When Ir is calculated with OFR2, the shear modulus (isotropic average) is 236 GPa, the orientation-averaged Young's modulus is 588 GPa, the polycrystalline Poisson's ratio ν is 0.245, the elastic stiffness c11 is 636 GPa, the elastic stiffness c12 is 258 GPa and the elastic stiffness c13 is 258 GPa. Experiment gives it a shear modulus of 214 GPa, a Young's modulus of 528 GPa (fcc), a Poisson's ratio of 0.26, a C11 of 600 GPa (fcc, single crystal, 298 K) and a C12 of 242 GPa (single crystal, 300 K).
When Si2ON2 (Cmc21) is calculated with vdW-DF2, the shear modulus (isotropic average) is 95.4 GPa, the orientation-averaged Young's modulus is 229 GPa, the polycrystalline Poisson's ratio ν is 0.201, the elastic stiffness c11 is 295 GPa, the elastic stiffness c12 is 75.8 GPa and the elastic stiffness c13 is 48.4 GPa. In the lab, it shows a shear modulus of 90.6 GPa (polycrystal, 100% dense, ultrasonic pulse-echo overlap and resonance), a Young's modulus of 220 GPa (ceramic, hot-pressed) and a Poisson's ratio of 0.2 (ceramic, extrapolated to zero porosity, MgO additive, ultrasonic phase comparison).
When FeBaSi4O10 (P4/ncc) is calculated with BEEF-vdW, the shear modulus (isotropic average) is 27.8 GPa, the orientation-averaged Young's modulus is 74.7 GPa, the polycrystalline Poisson's ratio ν is 0.345, the elastic stiffness c11 is 158 GPa, the elastic stiffness c12 is 78.8 GPa and the elastic stiffness c13 is 50.4 GPa.
We ran rVV10 on monoclinic MnCuO2 and found that its shear modulus (isotropic average) is 40.2 GPa, its orientation-averaged Young's modulus is 108 GPa, its polycrystalline Poisson's ratio ν is 0.342, its elastic stiffness c11 is 108 GPa, its elastic stiffness c12 is 56.0 GPa and its elastic stiffness c13 is 79.3 GPa.
We ran PBE0 on Be2SiO4 (R-3) and found that its shear modulus (isotropic average) is 104 GPa, its orientation-averaged Young's modulus is 264 GPa, its polycrystalline Poisson's ratio ν is 0.269, its elastic stiffness c11 is 334 GPa, its elastic stiffness c12 is 140 GPa and its elastic stiffness c13 is 91.5 GPa. Measurements on Be2SiO4 (R-3) find a shear modulus of 98.9 GPa (phenacite, single crystal, 298 K, isotropic average), a C11 of 341.9 GPa (phenacite, single crystal, 298 K), a C12 of 148 GPa (phenacite, single crystal, 298 K) and a C13 of 136 GPa (phenacite, single crystal, 298 K).
When skutterudite CoAs3 (Im-3) is calculated with PBE, the shear modulus (isotropic average) is 84.4 GPa, the orientation-averaged Young's modulus is 203 GPa, the polycrystalline Poisson's ratio ν is 0.204, the elastic stiffness c11 is 243 GPa, the elastic stiffness c12 is 50.0 GPa and the elastic stiffness c13 is 50.0 GPa.
We ran optB86b-vdW on CeRu4Sb12 (Im-3) and found that its shear modulus (isotropic average) is 57.7 GPa, its orientation-averaged Young's modulus is 145 GPa, its polycrystalline Poisson's ratio ν is 0.258, its elastic stiffness c11 is 206 GPa, its elastic stiffness c12 is 46.6 GPa and its elastic stiffness c13 is 46.6 GPa. Measurements on CeRu4Sb12 (Im-3) find a C11 of 155 GPa (filled skutterudite, single crystal, 4.2 K, ultrasonic phase comparison).
When EuF2 (Fm-3m) is calculated with r2SCAN+rVV10, the shear modulus (isotropic average) is 33.3 GPa, the orientation-averaged Young's modulus is 87.8 GPa, the polycrystalline Poisson's ratio ν is 0.319, the elastic stiffness c11 is 128 GPa, the elastic stiffness c12 is 57.6 GPa and the elastic stiffness c13 is 57.6 GPa. In the lab, EuF2 (Fm-3m) shows a shear modulus of 30.79 GPa (fluorite, single crystal, 300 K, Hill average of single-crystal constants, ultrasonic pulse), a Poisson's ratio of 0.294 (fluorite, single crystal, 300 K, Hill average of single-crystal constants, ultrasonic pulse), a C11 of 107.4 GPa (fluorite, single crystal, 300 K, ultrasonic) and a C12 of 50.1 GPa (fluorite, single crystal, 77 K, ultrasonic).
We ran r2SCAN on matlockite-type SrClF (P4/nmm) and found that its shear modulus (isotropic average) is 27.6 GPa, its orientation-averaged Young's modulus is 70.8 GPa, its polycrystalline Poisson's ratio ν is 0.283, its elastic stiffness c11 is 94.6 GPa, its elastic stiffness c12 is 28.7 GPa and its elastic stiffness c13 is 41.9 GPa. In the lab, it shows a C11 of 93.8 GPa (ultrasonic and Brillouin scattering) and a C12 of 29.6 GPa (ultrasonic and Brillouin scattering).
When A15 V3Si (Pm-3n) is calculated with RPBE, the shear modulus (isotropic average) is 51.2 GPa, the orientation-averaged Young's modulus is 141 GPa, the polycrystalline Poisson's ratio ν is 0.374, the elastic stiffness c11 is 234 GPa, the elastic stiffness c12 is 162 GPa and the elastic stiffness c13 is 162 GPa. Experimentally, it has a Young's modulus of 213 GPa (ultrasonic), a Poisson's ratio of 0.298, a C11 of 233.6 GPa (A15, single crystal, 77 K) and a C12 of 151 GPa (single crystal, 77 K, ultrasonic).
When infinite-layer NiLaO2 is calculated with revTPSS, the shear modulus (isotropic average) is 72.6 GPa, the orientation-averaged Young's modulus is 189 GPa, the polycrystalline Poisson's ratio ν is 0.301, the elastic stiffness c11 is 319 GPa, the elastic stiffness c12 is 127 GPa and the elastic stiffness c13 is 77.9 GPa.
When Al is calculated with optB86b-vdW, the shear modulus (isotropic average) is 29.2 GPa, the orientation-averaged Young's modulus is 77.8 GPa, the polycrystalline Poisson's ratio ν is 0.334, the elastic stiffness c11 is 113 GPa, the elastic stiffness c12 is 60.5 GPa and the elastic stiffness c13 is 60.5 GPa. Experimentally, it has a shear modulus of 26 GPa (typical value), a Young's modulus of 70 GPa (fcc), a Poisson's ratio of 0.33 (cast), a C11 of 106.9 GPa (single crystal, 293 K, ultrasonic) and a C12 of 61 GPa (fcc, single crystal).
We ran PBE0 on chalcopyrite GaAgSe2 and found that its shear modulus (isotropic average) is 19.5 GPa, its orientation-averaged Young's modulus is 52.3 GPa, its polycrystalline Poisson's ratio ν is 0.343, its elastic stiffness c11 is 75.3 GPa, its elastic stiffness c12 is 46.6 GPa and its elastic stiffness c13 is 47.4 GPa. Experiment gives it a C11 of 80.1 GPa (inelastic neutron scattering), a C12 of 51.6 GPa (inelastic neutron scattering) and a C13 of 52.6 GPa (inelastic neutron scattering).
We ran LDA on langasite-type TaGa3Ca3Si2O14 and found that its shear modulus (isotropic average) is 37.3 GPa, its orientation-averaged Young's modulus is 101 GPa, its polycrystalline Poisson's ratio ν is 0.358, its elastic stiffness c11 is 163 GPa, its elastic stiffness c12 is 86.2 GPa and its elastic stiffness c13 is 88.1 GPa. When TaGa3Ca3Si2O14 (P321) is measured, the C11 is 152 GPa (langasite type, single crystal, 298 K, resonance-antiresonance), the C12 is 74.6 GPa (296 K, at constant electric field) and the C13 is 77.6 GPa (296 K, at constant electric field).
When zircon-type LuPO4 (I41/amd) is calculated with vdW-DF3-opt2, the shear modulus (isotropic average) is 72.4 GPa, the orientation-averaged Young's modulus is 188 GPa, the polycrystalline Poisson's ratio ν is 0.300, the elastic stiffness c11 is 297 GPa, the elastic stiffness c12 is 31.8 GPa and the elastic stiffness c13 is 103 GPa. When LuPO4 (I41/amd) is measured, the shear modulus is 73.3 GPa (Hill average of elastic constants measured by Brillouin scattering), the Young's modulus is 192.1 GPa (Hill average of elastic constants measured by Brillouin scattering), the Poisson's ratio is 0.31 (Hill average of elastic constants measured by Brillouin scattering), the C11 is 320 GPa (Brillouin scattering), the C12 is 36 GPa (Brillouin scattering) and the C13 is 115 GPa (Brillouin scattering).
When Pt3Co (Pm-3m) is calculated with LAK, the shear modulus (isotropic average) is 83.0 GPa, the orientation-averaged Young's modulus is 218 GPa, the polycrystalline Poisson's ratio ν is 0.312, the elastic stiffness c11 is 268 GPa, the elastic stiffness c12 is 156 GPa and the elastic stiffness c13 is 156 GPa. In the lab, it shows a C11 of 297 GPa (L12 ordered (Cu3Au type), single crystal, 300 K, inelastic neutron scattering).
We ran revPBE on gamma-CuBr and found that its shear modulus (isotropic average) is 12.0 GPa, its orientation-averaged Young's modulus is 32.4 GPa, its polycrystalline Poisson's ratio ν is 0.350, its elastic stiffness c11 is 44.9 GPa, its elastic stiffness c12 is 31.5 GPa and its elastic stiffness c13 is 31.5 GPa. In experiments on it, the C11 is 43.5 GPa and the C12 is 34.9 GPa.
We ran r2SCAN+rVV10 on 1T-TiSe2 and found that its shear modulus (isotropic average) is 25.2 GPa, its orientation-averaged Young's modulus is 61.6 GPa, its polycrystalline Poisson's ratio ν is 0.222, its elastic stiffness c11 is 120 GPa, its elastic stiffness c12 is 27.0 GPa and its elastic stiffness c13 is 12.8 GPa. Experiment gives it a C11 of 120 GPa and a C12 of 42 GPa.
When NaCl-type KI is calculated with rVV10, the shear modulus (isotropic average) is 6.83 GPa, the orientation-averaged Young's modulus is 17.7 GPa, the polycrystalline Poisson's ratio ν is 0.295, the elastic stiffness c11 is 36.4 GPa, the elastic stiffness c12 is 3.4 GPa and the elastic stiffness c13 is 3.4 GPa. Experiment gives it a shear modulus of 5.9 GPa (298 K, Hill average of single-crystal elastic constants, ultrasonic), a Young's modulus of 14 GPa, a Poisson's ratio of 0.3, a C11 of 27.4 GPa (single crystal) and a C12 of 4.5 GPa (NaCl type, single crystal, 298 K).
We ran PBE on spinel Sn3N4 (Fd-3m) and found that its shear modulus (isotropic average) is 93.9 GPa, its orientation-averaged Young's modulus is 236 GPa, its polycrystalline Poisson's ratio ν is 0.254, its elastic stiffness c11 is 242 GPa, its elastic stiffness c12 is 118 GPa and its elastic stiffness c13 is 118 GPa. When it is measured, the shear modulus is 64 GPa (γ, spinel, nanoindentation).
When Be12Ti (I4/mmm) is calculated with vdW-DF3-opt2, the shear modulus (isotropic average) is 136 GPa, the orientation-averaged Young's modulus is 302 GPa, the polycrystalline Poisson's ratio ν is 0.109, the elastic stiffness c11 is 357 GPa, the elastic stiffness c12 is 1.1 GPa and the elastic stiffness c13 is 34.5 GPa. In experiments on Be12Ti (I4/mmm), the shear modulus is 128 GPa (D2b), the Young's modulus is 282 GPa (D2b) and the Poisson's ratio is 0.099 (D2b).
We ran rev-vdW-DF2 on rock-salt NbN and found that its shear modulus (isotropic average) is 133 GPa, its orientation-averaged Young's modulus is 350 GPa, its polycrystalline Poisson's ratio ν is 0.318, its elastic stiffness c11 is 706 GPa, its elastic stiffness c12 is 128 GPa and its elastic stiffness c13 is 128 GPa. In the lab, it shows a shear modulus of 165 GPa (Voigt average of elastic constants measured by neutron scattering), a Young's modulus of 400 GPa (sound velocity), a Poisson's ratio of 0.26 (sound velocity), a C11 of 608 GPa (295 K, neutron scattering) and a C12 of 134 GPa (295 K, neutron scattering).
When In2Au (Fm-3m) is calculated with BLYP, the shear modulus (isotropic average) is 11.7 GPa, the orientation-averaged Young's modulus is 31.3 GPa, the polycrystalline Poisson's ratio ν is 0.340, the elastic stiffness c11 is 48.3 GPa, the elastic stiffness c12 is 24.8 GPa and the elastic stiffness c13 is 24.8 GPa.
When PdH (Fm-3m) is calculated with PBE, the shear modulus (isotropic average) is 37.4 GPa, the orientation-averaged Young's modulus is 105 GPa, the polycrystalline Poisson's ratio ν is 0.400, the elastic stiffness c11 is 199 GPa, the elastic stiffness c12 is 163 GPa and the elastic stiffness c13 is 163 GPa.